Simulation summary

| Crystal | Space group | Case | observed | Theory | Remark | Result |
|---|---|---|---|---|---|---|
| Ba2SrAs2 | #164 | - | - | M06 | - | calculated Eg^dir 1.788 eV |
| CaNiPdSi2 | #119 | - | - | MS-B86bl | - | V/N 16 Å^3/atom |
| Nb5Cr | #65 | -3.6% biaxial strain in the (010) plane | - | r²SCAN | - | longest Cr–X distance (X = first-shell neighbor) 2.755 Å; ε⊥ (normal to the (010) plane) 6.000 % |
| Zr2Ru3Si | R-3m | - | - | GGA-PBEsol | - | mean density of states in a window of roughly ±0.2 eV centred on EF 1.003 states/eV per atom; Hill shear modulus 65.22 GPa; Hill-averaged Young's modulus 177.8 GPa; elastic modulus C11 318.7 GPa; elastic modulus C12 158.0 GPa; elastic modulus C13 169.8 GPa |
| KMgBO3 | #15 | - | - | GGA-PBEsol | - | bulk modulus B 73 GPa |
| TiVMo2O6 | #146 | +3.6% biaxial strain in the (0001) plane, other dimensions held | - | r²SCAN | doubtful: the cells may be in different spin or electronic states, so their differences needn't come from the stated change | magnetization M 0.5 μB/atom |
| ordered Hf0.5Ti0.5Se2 | #31 | on the lattice of HfTiS4 | - | GAM | - | mean density of states in a window of roughly ±0.4 eV centred on EF 0.354 states/eV per atom |
| PbZn4Te2Se3 | Cm | - | - | HSEsol+SOC | - | V/N 27 Å^3/atom |
| PtAu3Al8 | #221 | - | - | r²SCAN | - | V/N 18 Å^3/atom |
| PbSi2CGe2 | #44 | on the lattice of SnSi2CGe2 | - | r²SCAN | - | mean density of states in a window of roughly ±0.2 eV centred on EF 0.204 states/eV per atom |
| ordered Sn0.4Si0.2Ge0.4 | #44 | - | - | HSE | - | V/N 27 Å^3/atom |
| CsLi2AsBr6 | R-3 | - | - | GAM | - | mh* (harmonic average over directions) 2.294 m_e |
| Cd3Hg2SeTe4 | #160 | - | - | HSE | - | calculated E_gap 0.5 eV |
| Sr2Ca3Bi2O2 | P-4m2 | - | - | GGA-PBEsol | doubtful | static k value 44 |
| Sc4HfZrCo6 | I4/mmm | - | - | r2SCAN+rVV10 | doubtful: it includes the strain energy of another functional's geometry | heat of formation -0.4 eV/atom |
| Pb2ScNbO6 | P4/mmm | - | Pb2ScNbO6 (alloy, Pm-3m): band gap = 3.2 eV (optical absorption edge) | GGA-PBEsol | - | calculated Eg^dir 1.377 eV |
| AgIr7 | #123 | -1% biaxial strain in the (110) plane | - | HSE12s+SOC | - | mean density of states in a window of roughly ±0.2 eV centred on EF 0.665 states/eV per atom; strain-induced change in total energy 4.756 meV atom⁻¹; avg. in-plane stress (+ = tension) -5.519 GPa |
| MgTa2C | #194 | - | - | MACE-MPA-0 (machine-learned potential) | without LO-TO splitting | maximum zone-center phonon frequency (no LO-TO splitting) 510 cm^-1 |
| CsRbThBaS4 | P2/m | - | - | r2SCAN+SOC | - | heat of formation -2.1 eV/atom |
| HgMg3STe3 | #156 | - | - | MS-B86bl | - | V/N 32 Å^3/atom |
| Ag2TiSeTe2 | #36 | on the lattice of Ag2SnSeTe2 | - | HSE | - | calculated Eg^dir 1.060 eV |
| MgLu2SiO6 | #87 | - | - | HSE06+BSE | - | index of refraction at 589 nm (excitons included) 2.087 |
| SrHg2Ga2 | #139 | - | - | MS-PBEl | - | mean density of states in a window of roughly ±0.2 eV centred on EF 0.366 states/eV per atom |
| HfTi2VN4 | P3m1 | - | - | GGA-PBEsol | - | room-temperature resistivity 58 μΩ-cm |